Ag2SiO3 (P212121): theory against experiment

### Volume
| source | value | notes |
|---|---|---|
| r2SCAN+rVV10 | 13.21 Å³/atom | calculated |
| the RPA on the volume (on r2SCAN's orbitals) | 13.4 Å³/atom | calculated |
| r²SCAN | 13.43 Å³/atom | calculated |
| r2SCANh | 13.39 Å³/atom | calculated |
| HSE06 | 13.69 Å³/atom | calculated |
| SevenNet-l3i5 (machine-learned potential) | 14.05 Å³/atom | calculated |
| PBEsol | 13.17 Å³/atom | calculated |
| MACE-MPA-0+D3(BJ) (machine-learned potential) | 13.63 Å³/atom | calculated |
| experiment | 13.35 Å³/atom | diffraction |

### Density
| source | value | notes |
|---|---|---|
| r2SCANh | 6.03 g/cm³ | calculated |
| r2SCAN+rVV10 | 6.11 g/cm³ | calculated |
| HSE06 | 5.9 g/cm³ | calculated |
| PBEsol | 6.13 g/cm³ | calculated |
| r²SCAN | 6.01 g/cm³ | calculated |
| experiment | 6070 kg/m³, or 6.07 g/cm³ | orthorhombic |